Simulation summary

Calculations on tetragonal tetraiodomethane (space group No. 121) (+1.6% strain applied along the [110] axis) with HSE06+D3 yield a lattice constant a of 6.509 Å, a c-axis length of 9.713 Å, a theoretical density of 4.194 g/cm^3, a mean distance to the closest neighbouring atom of 2.151 Å, a min. I–1NN distance of 2.151 Å and a largest I–ligand distance in the first coordination shell of 2.151 Å. Experiment gives unstrained CI4 (I-42m) a = 6.42, c = 9.576 Å (298 K, neutron powder diffraction). Experiment gives unstrained CI4 (phase not stated) a density of 4.32 g/cm³. Calculations on orthorhombic intermetallic RhCu₂Al₄ (space group No. 65) ((001) biaxial strain, ε = -1%) with r2SCAN meta-GGA yield a lattice constant a of 6.017 Å, a unit-cell edge length b of 8.012 Å, a c-axis length of 4.085 Å, a theoretical density of 5.699 g/cm^3, a mean distance to the closest neighbouring atom of 2.504 Å and a min. Cu–1NN distance of 2.503 Å. Calculations on tetragonal CsRbNbCl₄Br₂ (space group No. 119) (+1.5% strain applied along the [001] axis) with r2SCAN meta-GGA yield a lattice constant a of 7.338 Å, a c-axis length of 10.52 Å, a theoretical density of 3.592 g/cm^3, a mean distance to the closest neighbouring atom of 2.732 Å, a min. Cs–1NN distance of 3.669 Å and a largest Cs–ligand distance in the first coordination shell of 3.699 Å. With r2SCAN meta-GGA, we obtain for orthorhombic MoCoNi₂Si₅ (molybdenum cobalt nickel silicide) (space group No. 44) ((100) biaxial strain, ε = +1%) a lattice constant a of 3.762 Å, a unit-cell edge length b of 3.827 Å, a c-axis length of 16.84 Å, a theoretical density of 5.652 g/cm^3, a mean distance to the closest neighbouring atom of 2.323 Å and a min. Co–1NN distance of 2.292 Å. With r2SCAN meta-GGA, we obtain for SnGe5 (space group Cm) (remark: doubtful: the cell may not be fully relaxed) a lattice constant a of 15.34 Å, a unit-cell edge length b of 4.104 Å, a c-axis length of 9.826 Å, a theoretical density of 5.381 g/cm^3, a mean distance to the closest neighbouring atom of 2.489 Å and a min. Ge–1NN distance of 2.435 Å. With HSE06 hybrid DFT, we obtain for rhombohedral barium orthovanadate (space group No. 166) ((0001) biaxial strain, ε = -2%) a lattice constant a of 5.693 Å, a c-axis length of 21.54 Å, a theoretical density of 5.289 g/cm^3, a mean distance to the closest neighbouring atom of 1.923 Å, a min. V–1NN distance of 1.690 Å and a largest V–ligand distance in the first coordination shell of 1.703 Å. In the lab, unstrained Ba3V2O8 (R-3m) shows a = 5.785, c = 21.317 Å (powder X-ray diffraction) and a density of 5.14 g/cm³. Calculations on orthorhombic YTaN₂O (space group No. 26) (at 5 GPa) with HSE06 hybrid DFT yield a lattice constant a of 3.660 Å, a unit-cell edge length b of 6.048 Å, a c-axis length of 5.691 Å, a theoretical density of 8.274 g/cm^3, a mean distance to the closest neighbouring atom of 2.015 Å and a min. N–1NN distance of 1.889 Å. With DFT (PBEsol), we obtain for Co2Pt4AuCu (space group P4mm) a lattice constant a of 2.717 Å, a c-axis length of 14.96 Å, a theoretical density of 17.42 g/cm^3 and a mean distance to the closest neighbouring atom of 2.614 Å. Calculations on tetragonal Sr₄Zr₃SnO₁₂ (strontium zirconium tin oxide) (space group No. 123) (at 2 GPa) with r2SCAN meta-GGA yield a lattice constant a of 4.120 Å, a c-axis length of 16.41 Å, a theoretical density of 5.572 g/cm^3, a mean distance to the closest neighbouring atom of 2.217 Å and a mean Sn-site bond distance (CN = 6) of 2.042 Å. Calculations on monoclinic ordered TiSi₀.₅Ge₀.₅ (space group No. 12) ((100) biaxial strain, ε = +1%) with r2SCAN meta-GGA yield a lattice constant a of 8.362 Å, a unit-cell edge length b of 3.685 Å, a c-axis length of 9.007 Å, a theoretical density of 5.289 g/cm^3, a mean distance to the closest neighbouring atom of 2.616 Å and a min. Ge–1NN distance of 2.623 Å. Calculations on tetragonal WCr₂PtC (tungsten chromium platinum carbide) (space group No. 123) ((001) biaxial strain, ε = -0.5%) with r2SCAN meta-GGA yield a lattice constant a of 3.924 Å, a c-axis length of 4.082 Å, a theoretical density of 13.08 g/cm^3, a mean distance to the closest neighbouring atom of 2.140 Å, a min. C–1NN distance of 1.962 Å and a largest C–ligand distance in the first coordination shell of 2.041 Å. With DFT (PBEsol), we obtain for rhombohedral Ba₃Y₄O₉ (barium yttrium oxide) (space group No. 146) ((0001) biaxial strain, ε = +2.4%) a lattice constant a of 6.192 Å, a c-axis length of 24.95 Å, a theoretical density of 5.481 g/cm^3, a mean distance to the closest neighbouring atom of 2.321 Å, a min. Y–1NN distance of 2.215 Å and a largest Y–ligand distance in the first coordination shell of 2.441 Å. In experiments on unstrained Ba3Y4O9 (R3), a = 6.11, c = 25.187 Å (293 K, X-ray and neutron powder diffraction). With r²SCAN+rVV10, we obtain for monoclinic HfMoSn₂Se₈ (hafnium molybdenum tin selenide) (space group No. 12) ((010) biaxial strain, ε = -2.25%) a lattice constant a of 11.82 Å, a unit-cell edge length b of 7.512 Å, a c-axis length of 8.776 Å, a theoretical density of 6.527 g/cm^3, a mean distance to the closest neighbouring atom of 2.620 Å and a min. Mo–1NN distance of 2.591 Å. With HSE06 hybrid DFT, we obtain for triclinic Be₂SnGePAs₃ (space group No. 1) (at 1 GPa) a lattice constant a of 5.417 Å, a unit-cell edge length b of 5.419 Å, a c-axis length of 6.653 Å, a theoretical density of 4.831 g/cm^3, a mean distance to the closest neighbouring atom of 2.260 Å and a min. Ge–1NN distance of 2.352 Å. Calculations on ZnHg4Se2Te3 (space group I-4m2) with r2SCAN meta-GGA yield a lattice constant a of 4.477 Å, a c-axis length of 31.67 Å, a theoretical density of 7.368 g/cm^3, a mean distance to the closest neighbouring atom of 2.705 Å, a min. Se–1NN distance of 2.704 Å and a largest Se–ligand distance in the first coordination shell of 2.705 Å. With r2SCAN meta-GGA, we obtain for B6PBi3Sb2 (space group P3m1) a lattice constant a of 3.725 Å, a c-axis length of 18.25 Å, a theoretical density of 7.319 g/cm^3, a mean distance to the closest neighbouring atom of 2.229 Å, a min. Sb–1NN distance of 2.275 Å and a largest Sb–ligand distance in the first coordination shell of 2.284 Å. With rVV10, we obtain for monoclinic FeV₂TeS₅ (space group No. 8) a lattice constant a of 12.55 Å, a unit-cell edge length b of 3.168 Å, a c-axis length of 9.697 Å, a theoretical density of 4.283 g/cm^3, a mean distance to the closest neighbouring atom of 2.350 Å and a conventional-cell β of 116.3 °. Calculations on O (space group P42/mnm) (at 1.5 GPa) with HSE06+D3 (remark: doubtful: two programs disagree under rVV10) yield a lattice constant a of 4.326 Å, a mean distance to the closest neighbouring atom of 1.208 Å, a min. O–1NN distance of 1.208 Å, a largest O–ligand distance in the first coordination shell of 1.208 Å and a volume change of -17.87 %. Calculations on tetragonal intermetallic U₂Ni₂In (space group No. 127) ((001) biaxial strain, ε = +2.4%) with DFT (PBEsol) yield a lattice constant a of 7.628 Å, a c-axis length of 3.150 Å, a theoretical density of 12.84 g/cm^3, a mean distance to the closest neighbouring atom of 2.766 Å, a min. U–1NN distance of 2.705 Å and a largest U–ligand distance in the first coordination shell of 2.773 Å. In the lab, unstrained U2Ni2In (Mo2FeB2 type, P4/mbm) shows a = 7.39, c = 3.576 Å (powder, X-ray diffraction). With HSE06 hybrid DFT, we obtain for Nb2MoO8 (space group Cmm2) (+2% biaxial strain in the (001) plane) a lattice constant a of 3.834 Å, a unit-cell edge length b of 20.89 Å, a c-axis length of 3.920 Å, a theoretical density of 4.334 g/cm^3, a mean distance to the closest neighbouring atom of 1.844 Å and a min. O–1NN distance of 1.693 Å. Calculations on rhombohedral Pb₃MgSe₄ (lead magnesium selenide) (space group No. 166) with r2SCAN meta-GGA yield a lattice constant a of 4.231 Å, a c-axis length of 42.11 Å, a theoretical density of 7.339 g/cm^3, a mean distance to the closest neighbouring atom of 2.974 Å, a min. Pb–1NN distance of 3.057 Å and a largest Pb–ligand distance in the first coordination shell of 3.095 Å. With r2SCAN meta-GGA, we obtain for orthorhombic intermetallic Rh₂NiCuAl₄ (space group No. 38) (at 10 GPa) a lattice constant a of 4.139 Å, a unit-cell edge length b of 5.650 Å, a c-axis length of 8.364 Å, a theoretical density of 7.402 g/cm^3 and a mean distance to the closest neighbouring atom of 2.489 Å. Calculations on orthorhombic C₅H₃I₂N (space group No. 42) with HSE06+D3 yield a lattice constant a of 6.998 Å, a unit-cell edge length b of 17.27 Å, a c-axis length of 6.224 Å, a theoretical density of 2.921 g/cm^3, a mean distance to the closest neighbouring atom of 1.332 Å and a min. I–1NN distance of 2.098 Å. In experiments on it, a = 6.804, b = 17.011, c = 6.196 Å (148 K, diffraction, on the paper's own axes). With r2SCAN meta-GGA, we obtain for orthorhombic intermetallic Ir₆ZnAl₅ (space group No. 65) a lattice constant a of 4.233 Å, a unit-cell edge length b of 12.71 Å, a c-axis length of 5.990 Å, a theoretical density of 13.96 g/cm^3 and a mean distance to the closest neighbouring atom of 2.579 Å. With HSE06 hybrid DFT, we obtain for Li2SiTeO6 (space group R3) a lattice constant a of 4.883 Å, a c-axis length of 14.37 Å, a theoretical density of 4.461 g/cm^3 and a mean distance to the closest neighbouring atom of 1.848 Å. With r2SCAN meta-GGA, we obtain for rhombohedral In₂Ga₃As₃Sb₂ (space group No. 160) a lattice constant a of 4.265 Å, a c-axis length of 52.48 Å, a theoretical density of 5.466 g/cm^3, a mean distance to the closest neighbouring atom of 2.561 Å, a min. Sb–1NN distance of 2.632 Å and a largest Sb–ligand distance in the first coordination shell of 2.803 Å. Calculations on tetragonal intermetallic TiTaNiCu₂ (space group No. 129) ((110) biaxial strain, ε = -1.2%) with r2SCAN meta-GGA yield a lattice constant a of 3.119 Å, a c-axis length of 13.79 Å, a theoretical density of 10.27 g/cm^3, a mean distance to the closest neighbouring atom of 2.510 Å, a min. Ni–1NN distance of 2.462 Å and a largest Ni–ligand distance in the first coordination shell of 2.610 Å. Calculations on orthorhombic PbMgSn₂Se₄ (lead magnesium tin selenide) (space group No. 65) with r2SCAN meta-GGA yield a lattice constant a of 8.429 Å, a unit-cell edge length b of 11.86 Å, a c-axis length of 4.181 Å, a theoretical density of 6.238 g/cm^3 and a mean distance to the closest neighbouring atom of 2.898 Å. Calculations on In2Ga3N5 (space group R3m) with r2SCAN meta-GGA yield a lattice constant a of 3.321 Å, a c-axis length of 41.06 Å, a theoretical density of 6.461 g/cm^3 and a mean distance to the closest neighbouring atom of 1.995 Å. Calculations on rhombohedral BiVCl₆ (bismuth vanadium chloride) (space group No. 148) (-2% strain applied along the [0001] axis) with r2SCAN meta-GGA yield a lattice constant a of 6.379 Å, a c-axis length of 16.98 Å, a theoretical density of 3.934 g/cm^3, a mean distance to the closest neighbouring atom of 2.429 Å, a min. Bi–1NN distance of 2.735 Å and a largest Bi–ligand distance in the first coordination shell of 2.735 Å. With r2SCAN meta-GGA, we obtain for hexagonal Ti₄InAs₃ (titanium indium arsenide) (space group No. 194) ((11-20) biaxial strain, ε = +3%) a lattice constant a of 3.655 Å, a c-axis length of 27.02 Å, a theoretical density of 5.808 g/cm^3, a mean distance to the closest neighbouring atom of 2.599 Å, a min. In–1NN distance of 3.027 Å and a largest In–ligand distance in the first coordination shell of 3.064 Å. Calculations on trigonal ordered In₀.₅Ga₀.₅N (space group No. 156) with r2SCAN meta-GGA yield a lattice constant a of 3.365 Å, a c-axis length of 11.02 Å, a theoretical density of 6.534 g/cm^3 and a mean distance to the closest neighbouring atom of 2.014 Å.